Crystal, Symmetry, System, Method, Remark, Result, observed
γ-molybdenum monocarbide, -, -, DFT (PBEsol), -, volume 10 Å^3/atom, -
manganese nickel fluoride MnNiF4, "Cmmm, #65", -, LDA+U, not the ground state, volume 11 Å^3/atom, -
SnSiO4, Cmmm, -, DFT-LDA, -, formation energy per atom -2.5 eV per atom, -
LiFe6Ge3Si, "R3m, #160", -3.6% uniaxial strain along [0001], DFT (PBEsol), -, average DOS within approximately ±0.4 eV of the Fermi level 0.790 states/eV per atom; spin polarisation near the Fermi level -45.48 %; largest single-site spin moment (m_max) 1.717 μ_B, -
cesium hexachlorotitanate, "Fm-3m, #225", at 4 GPa, TPSS, -, conduction-band effective mass 2.16 m_e, -
sulfur, "P3121, #152", -, DFT (PBE), doubtful: it relaxed to a cell whose proportions differ from the given one's by over 8%, conduction-band effective mass 1.03 m_e, -
W2SeTe3, P3m1, -, PBE+D3(BJ), -, volume 23 Å^3/atom, -
CoFe3B4, Pm, -, revTPSS, -, average DOS within approximately ±0.2 eV of the Fermi level 0.645 states/eV per atom; spin polarisation near the Fermi level -66.73 %; largest single-site spin moment (m_max) 1.371 μ_B, -
4Hc-tantalum diselenide, "P63mc, #186", -, PBE+D3(BJ), -, volume 21 Å^3/atom, volume 21.75 Å³/atom (diffraction)
tetragonal perovskite lead titanate, -, -, GW (G₀W₀@PBE), -, calculated VBM–CBM gap 3.8 eV, -
Eu3Pt4In4, I-43m, on the lattice of Eu3Ni4In4, DFT (PBEsol), -, magnetic moment per atom 1.9 μB per atom, -
Mg3CdCu4O8, Pm, -, MACE-MPA-0 (machine-learned potential), without LO-TO splitting, ω_max(Γ) 516 cm-1, -
TaMo2N3, P-3m1, +0.75% biaxial strain in the (10-10) plane, DFT (PBEsol), -, average DOS within approximately ±0.4 eV of the Fermi level 0.421 states/eV per atom; E_strained − E_unstrained 2.492 meV atom⁻¹; avg. in-plane stress (+ = tension) 5.284 GPa, -
Cs2PtC2, P-3m1, "-2.25% biaxial strain in the (10-10) plane, other dimensions held", r2SCAN meta-GGA, -, nearest-neighbor distance averaged over all atoms 2.199 angstrom; minimum distance from C to its nearest neighbors 1.258 angstrom; maximum first-shell C–neighbour separation r_max 1.258 angstrom, -
scandium indium nitride ScInN2, "P4/mmm, #123", -, DFT (PBEsol), -, bulk modulus B0 194 GPa, -
titanium niobium carbide TiNbC2, "P4/mmm, #123", -, r2SCAN meta-GGA, -, formation energy per atom -0.9 eV per atom, -